DFT results

## C8H8Br4 [P21/c]
HSE06+D3(BJ) results
atomic volume: 13.1 Å³ per atom
experiment: volume = 13.40 Å³/atom (173 K, diffraction)

## Al1 N4 Sc3 [C2/m]
PET-OMAD-S (machine-learned potential) results
atomic volume: 10.5 Å³ per atom

## Au1 Eu1 P1 [I-4m2]
DFT-r2SCAN results
atomic volume: 22.2 Å³ per atom
experiment: Au1 Eu1 P1 (P63/mmc): volume = 22.17 Å³/atom (diffraction)

## Mn1 Pt2 Ti1 [P4/mmm]
WC results
atomic volume: 14.3 Å³ per atom

## Ba4Pt2AuZn [P-6m2], +1.6% biaxial strain in the (11-20) plane
DFT-PBEsol results
atomic volume: 37.9 Å³ per atom

## Fe2 O5 Sr3 [Cmmm]
SevenNet-l3i5 (machine-learned potential) results
atomic volume: 14.9 Å³ per atom

## Au2 Cd1 Se4 Si1 [I-42m]
DFT-HSE06 results
atomic volume: 25.3 Å³ per atom

## Li3RhH6 [C2/m]
PET-OMat-S (machine-learned potential) results
atomic volume: 8.0 Å³ per atom

## Ga2 Mg1 O4 [Cmce]
DFT-HSE06 results
atomic volume: 10.9 Å³ per atom

## Co1 Fe6 Mn1 [P4/mmm]
MEAM (force field) results
atomic volume: 11.7 Å³ per atom

## Ca4Hf3TiO11 [Pm]
MACE-MPA-0 (machine-learned potential) results
atomic volume: 13.7 Å³ per atom

## Ag1 Ge1 Li1 N2 [P-4m2]
DFT-PBEsol results
atomic volume: 11.9 Å³ per atom

## Al2 Cu3 La1 [P6/mmm]
HSE12s results
atomic volume: 17.5 Å³ per atom

## S1 Se3 Sr6 Te2 [C2/m]
DFT-PBEsol results
atomic volume: 31.4 Å³ per atom

## Br1 I2 [C2], uniaxially strained by +0.5% along [100]
HSE06+D3 results
remark: doubtful: it relaxed to a cell whose proportions differ from the given one's by over 8%
atomic volume: 45.6 Å³ per atom

## Cd5 S4 Se1 [R3m], -0.5% (0001) biaxial strain
DFT-PBEsol results
atomic volume: 25.3 Å³ per atom

## Br6 Sb1 Sn1 Tl1 [P312]
PET-OMAD-S (machine-learned potential) results
atomic volume: 36.7 Å³ per atom

## anatase-type SnO2
rigid-ion Morse (force field) results
atomic volume: 13.2 Å³ per atom
experiment: SnO2 (P42/mnm): volume = 11.92 Å³/atom (diffraction)

## MgNiAgIn [P-42m]
DFT-r2SCAN results
atomic volume: 16.5 Å³ per atom

## Hf1 Ni1 Si2 V2 [R-3m]
DFT-r2SCAN results
atomic volume: 16.3 Å³ per atom

## Ga2 In4 Se3 Te3 [P3m1], -2.4% (0001) biaxial strain
r2SCAN+D3(BJ) results
atomic volume: 29.9 Å³ per atom

## CuInSi2O6 [R3]
MACE-MPA-0 (machine-learned potential) results
atomic volume: 10.2 Å³ per atom

## Ag2 Cl1 I1 [P3m1], uniaxially strained by +0.5% along [11-20]
PET-OMAD-S (machine-learned potential) results
atomic volume: 29.5 Å³ per atom

## Zr3Rh2PdAlIn2 [Amm2], +1% biaxial strain in the (001) plane
DFT-PBEsol results
atomic volume: 18.3 Å³ per atom

## Si1 Ta3 [I-4]
r2SCAN+SOC results
atomic volume: 16.8 Å³ per atom

## Ba1 K2 O4 Pt1 [I-4m2], +1% (001) biaxial strain
SevenNet-0 (machine-learned potential) results
atomic volume: 19.0 Å³ per atom

## Cu1 S3 Sn1 Y1 [P21/m], +3% (001) biaxial strain
DFT-HSE06 results
atomic volume: 22.9 Å³ per atom

## C4H20B4Br2N2O6 [P-1], under 3 GPa pressure
MACE-MPA-0+D3(BJ) (machine-learned potential) results
atomic volume: 8.7 Å³ per atom

## Fe2 Mn1 Pd5 Pt2 [P4/mmm]
DFT-r2SCAN results
atomic volume: 14.5 Å³ per atom

## Ni2GaS4 [Fd-3m]
optB86b-vdW results
atomic volume: 16.5 Å³ per atom

## ZrWSe4 [P2/m]
rVV10 results
atomic volume: 23.2 Å³ per atom

## Ir2 Ta3 Ti3 [R32]
MACE-MPA-0 (machine-learned potential) results
atomic volume: 16.3 Å³ per atom